Computed values

formula	symmetry	system	expt.	method	remark	calculated lowest direct bandgap [eV]
wurtz-stannite AgCd₂GaS₄	-	structure relaxed at the r²SCAN level	band gap 2.28 eV (single crystal, 297 K, optical absorption edge)	CAM-B3LYP	-	4.85
BiCuOSe	P4/nmm, tetragonal	structure relaxed at the r²SCAN level	-	DD-RSH-CAM	-	1.37
calciotantite (CaTa₄O₁₁)	-	structure relaxed at the r²SCAN level	band gap 4.4 eV (powder)	DFT-HSE06	-	5.22
monoclinic WO₃	P2₁/c, monoclinic	structure relaxed at the r²SCAN level	smallest direct gap 3.5 eV (direct optical gap, photoelectrochemical)	G₀W₀@PBE	-	3.01
Bi₁₂SiO₂₀	I23, cubic	-	-	HSE06, corrected for spin-orbit coupling	-	3.51
Cs2CuNbSe4	Fddd	-	-	revPBE	-	1.96
NbSbO₄	Pna2₁, orthorhombic	-	band gap 3.1 eV (powder)	DFT-r2SCAN	-	3.09
CaTe2O5	P21/c	-	-	HSEsol	-	4.78
Pb₅S₂I₆	C2/m, monoclinic	lattice parameters and atomic positions from r2SCAN+rVV10	optical gap 2.0 eV (approximate value, reflection spectra)	HSE06 with spin-orbit coupling	-	1.98
BaSn₂S₅	Pccn, orthorhombic	lattice parameters and atomic positions from r2SCAN+rVV10	-	G₀W₀@r2SCAN	-	2.85
Tl₂Hg₃S₄	C2/c, monoclinic	-	-	B3LYP	it relaxed far from the starting structure	3.11
pyrite-type NiSe₂	-	-	-	r2SCANh	-	1.73
Magnéli phase V₄O₇	-	-	band gap 0.15 eV	HSE06+D3	-	2.14
Rb₃Sb₂Br₉	P-3m1, trigonal	lattice parameters and atomic positions from r2SCAN+rVV10	optical gap 2.48 eV (at an unstated temperature)	B3LYP	-	2.80
Nd₁₀OSe₁₄	I4₁/acd, tetragonal	-	-	LAK	4f levels left out	1.95
ScSI	Pmmn	-	-	r2SCAN+D4	-	2.08